Computed values

formula & space group & case & observed & method & remark & result \\
\hline
B2 RuTi & - & +1% biaxial strain in the (001) plane, other dimensions held & - & PBE+rVV10L & - & basal-plane ρλ 15.68 10⁻¹⁶ Ω m²; ρ$_{0λ}$ along c 15.64 10⁻¹⁶ Ω m²; E(ε) − E(0) 4.618 meV per atom; mean in-plane normal stress in the tension-positive convention 5.129 GPa \\
NiAs-type RhTe & - & - & - & DFT-PBEsol & - & bulk elastic modulus 146 GPa \\
3C-CSi & No. 216 & +2% uniaxial strain along [110] & unstrained CSi (3C, F-43m): hole mass 0.45 m_e & PBE+D3 & doubtful & hole effective mass (harmonic mean over directions) 0.494 m_e; E(ε) − E(0) 5.614 meV per atom; uniaxial stress (tension positive) 8.579 GPa \\
Al3PSb2 & P3m1 & - & - & DFT-PBEsol & - & bulk elastic modulus 61 GPa \\
CuAu-ordered Ga$_{0.5}$Al$_{0.5}$N & - & - & - & DFT-PBEsol & - & calculated E$_{g}$ (direct) 2.775 eV \\
rock-salt PbSe & - & -0.8% biaxial strain in the (001) plane & unstrained PbSe (Fm-3m): volume 28.71 Å³/atom (diffraction) & TPSS & - & mean atomic volume 29.1 Å3/atom \\
K3P & Fm-3m & - & - & DFT-PBEsol & - & mean atomic volume 30.3 Å3/atom \\
sphalerite-type CdTe & - & -1.5% biaxial strain in the (001) plane & unstrained CdTe (F-43m): volume 34.01 Å³/atom (diffraction) & Stillinger-Weber (force field) & - & mean atomic volume 33.9 Å3/atom \\